Simulation summary

rev-vdW-DF2 gives tellurium at the antimony position in AlSb (Cmc2_1, No. 36) (12.5% Te-doped, under +0.5% (11-20) epitaxial strain) a calculated largest Eg near the Fermi energy of 0.724 eV and a calculated occupied-unoccupied gap of 0.000 eV. Measurements on undoped AlSb (sphalerite, F-43m) find a band gap of 1.58 eV (300 K, indirect).
HSE06 predicts that the neutral lanthanum vacancy (site 1 of 2) in YLuLa2O6 (Pm, No. 6) (30 atoms per supercell) has a calculated largest Eg near the Fermi energy of 3.861 eV, a calculated occupied-unoccupied gap of 0.823 eV, a total spin moment per cell of 3 μB and a max. atomic spin moment ms of 0.630 μB.
GFN1-xTB (tight binding) gives nitrogen at the carbon position (site 1 of 4) in GeSi3C4 (P3m1, No. 156) (sublattice concentration 1/16) a calculated largest Eg near the Fermi energy of 2.599 eV and a calculated occupied-unoccupied gap of 0.000 eV.
r²SCAN predicts that In substituting for Be in Cd3BeS2Se2 (Cmm2) (1 in 4) has a calculated largest Eg near the Fermi energy of 1.429 eV and a calculated occupied-unoccupied gap of 0.000 eV.
r2SCAN+D3(BJ) gives the neutral silicon vacancy (site 1 of 2) in SnSi3O8 (Immm, No. 71) (48 atoms per supercell) a calculated largest Eg near the Fermi energy of 4.384 eV and a calculated occupied-unoccupied gap of 0.000 eV.
HSEsol predicts that Zn substituting for Al in YGaAlN3 (Cm) (1 in 6) has a calculated largest Eg near the Fermi energy of 2.797 eV, a calculated occupied-unoccupied gap of 0.431 eV, a total spin moment per cell of 1 μB and a max. atomic spin moment ms of 0.379 μB.
HSE06@PBE predicts that the neutral oxygen vacancy (site 4 of 5) in In2GeSiO7 (Cm, No. 8) (33 atoms per supercell) has a calculated largest Eg near the Fermi energy of 2.401 eV and a calculated occupied-unoccupied gap of 2.401 eV.
revPBE+D3(BJ) predicts that As substituting for Te (site 1 of 6) in Bi3SbTe6 (Cm) (1 in 18) has a calculated largest Eg near the Fermi energy of 0.216 eV and a calculated occupied-unoccupied gap of 0.000 eV.
HSE06@PBE gives GaN (+3.6% biaxial strain in the (0001) plane) a calculated largest Eg near the Fermi energy of 2.393 eV and a calculated occupied-unoccupied gap of 2.393 eV. In the lab, unstrained GaN (P63mc) shows a band gap of 3.4 eV (bulk).
PBE predicts that a neutral F interstitial in wurtzite ZnS (P63mc) (36-atom cell) has a calculated largest Eg near the Fermi energy of 2.155 eV and a calculated occupied-unoccupied gap of 0.000 eV. Measurements on undoped ZnS (2H, P63mc) find a band gap of 3.91 eV (2 K, gap at Gamma).
revPBE+D3(BJ) predicts that a neutral Cd interstitial in MgCd2Zn3O6 (C2) (36-atom cell) has a calculated largest Eg near the Fermi energy of 0.314 eV and a calculated occupied-unoccupied gap of 0.073 eV.
PBEsol predicts that antimony at the magnesium position in SnCdMgSiO6 (R3, No. 146) (sublattice concentration 1/4) has a calculated largest Eg near the Fermi energy of 1.622 eV and a calculated occupied-unoccupied gap of 0.000 eV.
HSE06@PBE gives sulfur at the chlorine position in beta-MgCl2 (P-3m1, No. 164) (1-in-36 doping, with +1% equibiaxial strain parallel to (0001)) a calculated largest Eg near the Fermi energy of 3.817 eV, a calculated occupied-unoccupied gap of 2.072 eV, a total spin moment per cell of 1 μB and a max. atomic spin moment ms of 0.417 μB. In the lab, undoped MgCl2 (R-3m) shows a band gap of 7.5 eV (estimated from Cl K X-ray emission and absorption spectra).
HSE06 gives the neutral germanium vacancy (site 1 of 2) in Ge3SiO8 (C2/m, No. 12) (48 atoms per supercell) a calculated largest Eg near the Fermi energy of 2.257 eV, a calculated occupied-unoccupied gap of 1.466 eV, a total spin moment per cell of 4 μB and a max. atomic spin moment ms of 0.667 μB.
LDA predicts that the neutral selenium vacancy (site 3 of 5) in GaIn5Se5S (P3m1, No. 156) (36 atoms per supercell) has a calculated largest Eg near the Fermi energy of 0.430 eV and a calculated occupied-unoccupied gap of 0.430 eV.
r2SCAN+D3(BJ) predicts that magnesium at the aluminum position in AlAs (sublattice concentration 1/16) has a calculated largest Eg near the Fermi energy of 1.804 eV and a calculated occupied-unoccupied gap of 0.000 eV. Experiment gives undoped AlAs (F-43m) a band gap of 2.16 eV (298 K).
PBE predicts that SnGeSi4 (P21) has a calculated largest Eg near the Fermi energy of 0.448 eV and a calculated occupied-unoccupied gap of 0.448 eV.
SCAN predicts that AlGaAsSb (R3m, No. 160) has a calculated largest Eg near the Fermi energy of 0.494 eV and a calculated occupied-unoccupied gap of 0.494 eV.
LDA predicts that aluminum at the germanium position in phenacite-type Ge3N4 (x_Al = 16.7%) has a calculated largest Eg near the Fermi energy of 2.345 eV and a calculated occupied-unoccupied gap of 0.000 eV.
PBE predicts that a neutral W vacancy in HfWO5 (Pmma) (28-atom cell) has a calculated largest Eg near the Fermi energy of 1.078 eV and a calculated occupied-unoccupied gap of 0.000 eV.
PBEsol gives a neutral Cu vacancy in delafossite ScCuO2 (R-3m) (28-atom cell) a calculated largest Eg near the Fermi energy of 2.686 eV and a calculated occupied-unoccupied gap of 0.000 eV. When undoped ScCuO2 (3-layer polytype, R-3m) is measured, the optical gap is 3.88 eV (powder, UV-vis absorption spectra).
r2SCAN+D4 gives S substituting for N (site 1 of 4) in alpha-Si3N4 (P31c) (1 in 16) a calculated largest Eg near the Fermi energy of 3.568 eV and a calculated occupied-unoccupied gap of 0.584 eV. In experiments on undoped Si3N4 (P31c), the optical gap is 5.6 eV (powder, diffuse reflectance edge).
HSE06+D3(BJ)-ATM gives perovskite ScLaO3 a calculated largest Eg near the Fermi energy of 5.894 eV and a calculated occupied-unoccupied gap of 5.894 eV. In experiments on it, the band gap is 6.0 eV (onset of optical conductivity).
PBE gives a neutral sulfur-on-hafnium antisite defect (next to 6 Se) in Hf2SSe3 (P3m1, No. 156) (24 atoms per supercell) a calculated largest Eg near the Fermi energy of 0.376 eV and a calculated occupied-unoccupied gap of 0.376 eV. As measured, undoped Hf2SSe3 (alloy, P-3m1) has a band gap of 1.35 eV (300 K, optical absorption edge).
PBE0+D4 gives a neutral oxygen interstitial in ZnBe5O6 (Cm, No. 8) (36 atoms per supercell) a calculated largest Eg near the Fermi energy of 7.426 eV and a calculated occupied-unoccupied gap of 7.426 eV.
HSEsol predicts that Na6PBi (P-6m2, No. 187) has a calculated largest Eg near the Fermi energy of 0.333 eV and a calculated occupied-unoccupied gap of 0.333 eV.
LDA predicts that the neutral phosphorus vacancy (site 6 of 7) in Al6GaP7 (Cm, No. 8) (42 atoms per supercell) (remark: doubtful: the moment doesn't fit the electron count, so bands are partly filled on this k-mesh) has a calculated largest Eg near the Fermi energy of 1.272 eV and a calculated occupied-unoccupied gap of 0.043 eV.
PBEsol predicts that Al4PAs3 (Pmm2, No. 25) has a calculated largest Eg near the Fermi energy of 1.186 eV and a calculated occupied-unoccupied gap of 1.186 eV.
HSEsol gives the neutral iron vacancy in a sheet of FePS3 (30 atoms per supercell) (remark: doubtful) a calculated largest Eg near the Fermi energy of 1.901 eV.
HSE06 gives a neutral tin-on-germanium antisite defect in Sn2GeSi (P-4m2, No. 115) (+0.5% biaxial strain in the (001) plane, 32-atom supercell) a calculated largest Eg near the Fermi energy of 0.505 eV and a calculated occupied-unoccupied gap of 0.505 eV.
HSE06@PBE gives gallium at the indium position (site 1 of 2) in Al3In2Sb5 (Cm, No. 8) (sublattice concentration 1/6) a calculated largest Eg near the Fermi energy of 0.961 eV and a calculated occupied-unoccupied gap of 0.961 eV.
HSEsol gives gold at the magnesium position in Lu2MgS4 (I4_1/amd, No. 141) (sublattice concentration 1/4) a calculated largest Eg near the Fermi energy of 1.788 eV, a calculated occupied-unoccupied gap of 0.000 eV and a max. atomic spin moment ms of 0.248 μB.